defect chalcopyrite HgIn2Te4 in I-4 by strained cells' stresses (r²SCAN+rVV10) → P-wave modulus (AMSET input) 49 GPa
TlYSe2 in R3m by r²SCAN+rVV10 → DOS effective mass of electrons mde 1.40 mₑ, minimum directional electron effective mass 0.60 mₑ, largest principal value of the conduction-band effective mass tensor 0.60 mₑ, energy of the next band above the CBM at the same k-point, relative to the CBM 0.78 eV, hole DOS mass 0.34 mₑ, hole effective mass in the lightest direction 0.18 mₑ
bismoclite (bismuth(III) oxychloride) in P4/nmm by HSE → magnetic moment 0.00 μ_B/atom
Pr4Sc3Rh5O18 in P21 by r²SCAN, of the electrons alone, at long wavelengths → refraction index 2.779, birefringence 0.192
CaAg2Si2 in I4/mmm by r²SCAN → V/N 19.1 Å³ per atom
HgCdO2 in C2/m by optB86b-vdW → V/N 16.2 Å³ per atom; vs lab value: volume = 15.04 Å³/atom (diffraction)
ZrBeSi in I4_1md by r²SCAN → V/N 14.6 Å³ per atom
Li2N in Fm-3m by r²SCAN → magnetic moment 0.33 μ_B/atom